First-principles data

- HgPt (space group #191): a Pourbaix diagram (r²SCAN, with tabulated energies of ions and oxides) share of its atoms other than O and H that dissolve or leave as gas at pH 1 and 0.8 V 0.00 %, volume of the solids with oxygen that it turns into at pH 1 and 0.8 V, over its own 0.0, driving force to decompose in water at pH 1 and 0.8 V 0.00 eV per atom